Benchmark for Dy2MgSi2 (P4/mbm)

Volume. Calculations give 21.64 Å³/atom with DFT-PBE and 21.53 Å³/atom with DFT (r2SCAN). Measurements give 21.36 Å³/atom (diffraction).